DFT results

- B3PAs2 (space group Imm2), +2.4% biaxial strain in the (100) plane, other dimensions held: DFT-PBEsol calculated direct band gap 1.611 eV
- TaVCN (space group R3m): DFT-PBEsol volume per atom 9.8 A^3/atom
- antimony telluroiodide (SbTeI) (space group P21/c): PBE+D3(BJ) volume per atom 36.2 A^3/atom; vs experiment: SbTeI (C2/m): volume = 34.63 Å³/atom (diffraction)
- CdZn4S5 (space group R3m), +1.5% uniaxial strain along [0001]: DFT-PBEsol harmonic mean of the directional hole effective masses 0.510 m₀, strain energy Es 1.498 meV per atom, uniaxial normal stress (compression negative) 1.720 GPa
- Ge2Sb2Se5 (space group Cm): DFT-HSE06 calculated band gap Eg 0.21 eV
- NaLi3H4 (space group Pmmm), +0.75% biaxial strain in the (100) plane: DFT-PBE calculated direct band gap 3.479 eV
- Al3P2As (space group Cc): optB86b-vdW (remark: doubtful: it includes the strain energy of another functional's geometry) enthalpy of formation -0.60 eV per atom
- FeB-type TiSi (space group Pnma), +1.2% shear strain between [010] and [100]: DFT-PBE near-Fermi-level density of states (DOS, window half-width ≈ 0.2 eV) 0.314 states/eV per atom, strain energy Es 0.983 meV per atom, shear component of the stress tensor 1.756 GPa
- TiGe (space group P63/mmc): MACE-MPA-0 (machine-learned potential) lowest optical phonon frequency at Γ (imaginary shown as negative) 85.01 cm⁻¹
- In2GaAl2Sb5 (space group R3m): DFT-PBE length of lattice vector a 4.517 Å, lattice parameter c 55.41 Å, crystal density 4.896 g/cm^3, average nearest-neighbour interatomic distance 2.728 Å, smallest first-neighbour distance of gallium 2.691 Å, longest Ga–X distance (X = first-shell neighbor) 2.741 Å
- WC-type niobium mononitride, +3.6% shear strain between [1-100] and [11-20]: DFT-PBEsol (remark: without LO-TO splitting) highest phonon wavenumber at q = 0 (without LO–TO splitting) 547 cm⁻¹
- HgZnSeTe (space group R3m): PET-MAD-S 1.6+D3(BJ) (machine-learned potential) (remark: without LO-TO splitting) highest phonon wavenumber at q = 0 (without LO–TO splitting) 180 cm⁻¹
- NaLiPd6 (space group C2/m), +1% biaxial strain in the (001) plane: DFT-PBEsol near-Fermi-level density of states (DOS, window half-width ≈ 0.2 eV) 1.136 states/eV per atom, strain energy Es 1.180 meV per atom, average of the two in-plane principal stresses (tension taken as positive) 1.425 GPa
- rhombohedral BFO (space group R3c), at 10 GPa: DFT-PBE length of lattice vector a 5.534 Å, lattice parameter c 13.36 Å, crystal density 8.800 g/cm^3, average nearest-neighbour interatomic distance 2.020 Å, smallest first-neighbour distance of oxygen 1.942 Å, longest O–X distance (X = first-shell neighbor) 2.396 Å; vs experiment: BiFeO3 (rhombohedral R3c) at ambient pressure: density = 8.33 g/cm³ (powder, X-ray density, XRD Rietveld); BiFeO3 (rhombohedrally distorted perovskite, R3c) at ambient pressure: a = 5.571, c = 13.868 Å (single crystal, 300 K, hexagonal setting, single-crystal X-ray diffraction)
- BaSrRu2O6 (space group P4/mmm), -4.5% biaxial strain in the (001) plane: DFT-PBE (remark: doubtful) degree of spin polarisation around EF 21.89 %, maximum local spin moment 0.530 μB, strain energy Es 49.82 meV per atom
- Pt2InP (space group Pmn21), -2% uniaxial strain along [001]: DFT-PBEsol longest P–X distance (X = first-shell neighbor) 2.699 Å, mean lateral strain ε_lat 0.857 %
- BaSrTiSnO6 (space group P4mm): DFT-HSE06 calculated band gap Eg 3.32 eV
- AlPb2NbO6 (space group Pmm2): DFT-PBE (remark: doubtful) electron effective mass m* 1.26 m₀
- β-gallium(II) sulfide, -1.6% biaxial strain in the (0001) plane: PBE+D3 calculated band gap Eg 1.66 eV; vs experiment: unstrained GaS (P63/mmc): band gap = 2.5 eV
- lanthanum lutetium oxide (LaLuO3) (space group C2/m): MACE-MPA-0+D3(BJ) (machine-learned potential) (remark: without LO-TO splitting) highest phonon wavenumber at q = 0 (without LO–TO splitting) 556 cm⁻¹
- WMoS3Te (space group P3m1), +3% biaxial strain in the (0001) plane: DFT (LDA) volume per atom 19.4 A^3/atom
- aluminum antimonide (AlSb) (space group Pa-3): DFT-PBEsol crystal density 4.650 g/cm^3, average nearest-neighbour interatomic distance 2.651 Å, length of lattice vector a 7.518 Å, average distance from the Sb site to its 4 nearest neighbors 2.692 Å; vs experiment: AlSb (F-43m): density = 4.26 g/cm³ (300 K)
- MnCl3, sheet: DFT-PBE E_vac − E_VBM 6.32 eV
- CdSnZnO3 (space group P4mm): rev-vdW-DF2 enthalpy of formation -1.12 eV per atom